We ran PBEsol on a (11-20) slab of Cu2GaAl2 (space group P3m1, No. 156) (4.1 Å thick) (remark: doubtful) and found that its electronic density of states near the Fermi level (within about 0.2 eV) is 0.330 states/eV per atom.
When the (0001) surface of alpha-quartz BeF2 (space group P3121) (7.0 Å film) is calculated with PBEsol, the EA is 2.62 eV.
When ordered Mg3As0.5P1.5 (space group R-3m, No. 166) is calculated with PBEsol, the mass density is 2.381 g/cm³, the average nearest-neighbor distance ⟨d_NN⟩ is 2.593 Å, the length of lattice vector a is 8.585 Å, the c-axis length is 10.28 Å, the average distance between P and its 6 nearest neighbours is 2.593 Å and the average distance between As and its 6 nearest neighbours is 2.662 Å.
Measurements on GeSe (orthorhombic (GeS-type, Pnma)) find an ionisation energy of 5.47 eV (photoemission). We ran HSE06@PBE on a sheet of α-GeSe (space group Pnma) (1 layer) and found that its IP is 4.70 eV.
We ran r2SCAN on a (110) slab of ordered MgS0.5Se0.5 (space group P4/mmm, No. 123) (5.3 Å thick) and found that its IP is 5.95 eV.
We ran PBE on Ir2P (space group Fm-3m) and found that its electronic density of states near the Fermi level (within about 0.2 eV) is 0.305 states/eV per atom and its ⟨v_F⟩ is 9.717 10⁵ m/s.
We ran PBE on a neutral Si monovacancy (site 1 of 2) in YSi2TaO8 (space group I-4m2, No. 119) (calculated in a cell of 36 atoms) and found that its average outward displacement of the defect's nearest neighbors is -0.253 Å and its maximum change in position of a host atom is 0.536 Å.
Experimentally, YTaO4 (P2/c) has a = 5.109, c = 5.296 Å (powder, synchrotron X-ray diffraction, on the paper's own axes). Experimentally, YTaO4 (M' monoclinic, P2/c) has a density of 7.55 g/cm³ (lightly doped phosphor). When M'-YTaO4 (space group P2/c) is calculated with PBEsol, the length of lattice vector a is 5.105 Å, the lattice parameter b is 5.422 Å, the c-axis length is 5.287 Å, the mass density is 7.630 g/cm³, the average nearest-neighbor distance ⟨d_NN⟩ is 1.978 Å and the β angle of the conventional unit cell is 96.73 deg.
When a substitutional vanadium impurity at the Cr site in CrO3 (chromium trioxide) (space group Ama2, No. 40) (25% V doping) is calculated with PBE+D3(BJ), the length of lattice vector a is 5.828 Å, the lattice parameter b is 8.330 Å, the c-axis length is 4.735 Å, the doped-site bond distance d_avg, averaged over the 4 nearest neighbours is 1.727 Å and the change in average atomic volume is -1.491 %.
We ran PBE on a neutral native Mg interstitial in ordered Mg0.5Hg0.5S (space group P-4m2, No. 115) (calculated in a cell of 32 atoms) and found that its maximum change in position of a host atom is 0.627 Å.
When CoNiSi4 (space group P4/nmm) is calculated with r2SCAN (remark: doubtful: it includes the strain energy of another functional's geometry), the ΔH_f is -0.41 eV per atom.
When neutral antisite Al on the As sublattice (next to 3 Al and 1 Ga) in GaAl2PAs2 (space group P3m1, No. 156) ((0001) biaxial strain ε = +1.5% (indexed on the ordered crystal's axes), 24 atoms per cell, elemental reference states) is calculated with PBE (remark: doubtful), the defect formation enthalpy ΔH_f is 2.98 eV.
When a substitutional Ge impurity at the In site in ordered In0.2Ga0.8P0.4As0.6 (space group R3m, No. 160) (1 in every 4 substituted) is calculated with PBE, the energy of substitution is 0.60 eV.
When a neutral S monovacancy (next to 2 Mo and 1 W) in NbW2MoS8 (space group Pmm2, No. 25) (calculated in a cell of 24 atoms) is calculated with PBE+D3(BJ), the electronic density of states near the Fermi level (within about 0.4 eV) is 0.299 states/eV per atom.
In experiments on GaAs (F-43m), the surface energy is 0.87 J/m² ((110) face, fracture energy, fracture experiments). When a (10-10) slab of wurtzite gallium arsenide (space group P63mc, No. 186) (13.8 Å thick) is calculated with rSCAN (remark: doubtful: it includes the strain energy of another functional's geometry), the surface energy σ is 0.61 J m⁻².
When Zr3VC2N2 (space group C2/m, No. 12) is calculated with revTPSS, the calculated VBM–CBM gap is 0.00 eV.